compound  symmetry  system  theory  remark  result  experimental value
Cu2CdSiTe4  Ama2  +6.75% shear strain between [100] and [010]  MS1  -  calculated energy gap 0.51 eV  -
HgFeRh4Al2  P4/mmm  -  r²SCAN+SOC  -  electronic DOS in a window of about ±0.2 eV centered on the Fermi energy 0.216 states/eV per atom; maximum site-projected spin moment 3.410 Bohr magnetons; maximum magnitude of the site-projected orbital moment 0.048 Bohr magnetons  -
Al7P6Sb  Cm  -  PBE0  -  calculated energy gap 1.84 eV  -
ordered Ga0.2Al0.8As0.2Sb0.8  Imm2  under 1 GPa  hybrid DFT (HSE06)  -  calculated energy gap 1.37 eV  -
TaS2  Pa-3  -  OFR2  doubtful: it includes the strain energy of another functional's geometry  E − E(P-6m2) 434.4 meV atom⁻¹  -
PtLi7  Fm-3m  -  MACE-MPA-0 (machine-learned potential)  -  lowest zone-center optical phonon frequency (negative if imaginary) 70.85 1/cm  -
CaSn2S3  P-3m1  -  DFT (LDA)  -  lowest zone-center optical phonon frequency (negative if imaginary) 60.75 1/cm  -
Nb4Au  Fmmm  +2.4% [001] uniaxial strain, lateral dimensions fixed  DFT (r2SCAN)  -  average nearest-neighbour interatomic distance 2.794 Å; min. Au–1NN distance 2.794 Å; longest center-to-vertex distance in the Au coordination polyhedron 3.440 Å  -
Sn5C3Ge2  P3m1  -  PET-MAD-S 1.6 (machine-learned potential)  -  lowest zone-center optical phonon frequency (negative if imaginary) 35.67 1/cm  -
Ca3Ag2Zn2P4  P-3m1  -  v2-sregTM  -  electronic DOS in a window of about ±0.4 eV centered on the Fermi energy 0.085 states/eV per atom  -
CO2  Pa-3  at 2 GPa  r²SCAN+D3(BJ)  -  lowest zone-center optical phonon frequency (negative if imaginary) 96.76 1/cm  -
Hf2TaS2Se4  P3m1  -  hybrid DFT (HSE06)  -  electronic DOS in a window of about ±0.2 eV centered on the Fermi energy 0.216 states/eV per atom  -
USn  R-3m  +1.6% strain applied along the [0001] axis  DFT (PBEsol)  -  mean lateral strain ε_lat -0.264 %  -
SbSe2  C2/m  +2% biaxial strain in the (001) plane  rev-vdW-DF2  -  E_strained − E_unstrained 3.030 meV atom⁻¹; half-trace of the in-plane stress tensor (compression negative) 0.864 GPa  -
η2-AlCu  -  -  SevenNet-0 (machine-learned potential)  -  cell volume per atom 14.0 Å³ per atom  volume = 14.03 Å³/atom (diffraction)
Pb5SnSe6  P-3m1  +1% strain applied along the [0001] axis  SG4  -  E_strained − E_unstrained 0.386 meV atom⁻¹; σ (uniaxial, tension positive) 0.459 GPa  -
Zr3S3Se2Te  P3m1  ε_biax = -1.6% in the (0001) plane  HSE06+D3(BJ)  -  electronic DOS in a window of about ±0.2 eV centered on the Fermi energy 0.147 states/eV per atom  -
Pd2BiTe  P-6m2  +2.4% uniaxial strain along [1-100]  MACE-MPA-0 (machine-learned potential)  -  E_strained − E_unstrained 2.252 meV atom⁻¹; σ (uniaxial, tension positive) 1.337 GPa  -
TlInMnSnI6  R3  -  PET-OMat-S (machine-learned potential)  -  elastic stiffness constant C44 7.23 GPa; Poisson's ratio (Hill) 0.346; v_L (polycrystal) 2.224 km s⁻¹; transverse wave speed c_T in a polycrystalline solid 1.079 km s⁻¹; Debye temperature from elastic wave velocities 104.1 K  -
Ti5MoSi2  P-4m2  -  DFT (r2SCAN)  doubtful: it includes the strain energy of another functional's geometry  E_form -0.46 eV per atom  -
LiBiO3  R3c  -  MACE-MPA-0 (machine-learned potential)  -  E_form -1.36 eV per atom  -
Sc6GeTe3Se2  C2/m  -  hybrid DFT (HSE06)  -  E_form -1.45 eV per atom  -
NaTaO2  P63/mmc  -  vdW-DF-C09  without LO-TO splitting  maximum zone-center phonon frequency (no LO-TO splitting) 665 1/cm  -
Cs2AlInC4O12  P-1  -  SevenNet-0 (machine-learned potential)  -  lowest zone-center optical phonon frequency (negative if imaginary) 41.71 1/cm  -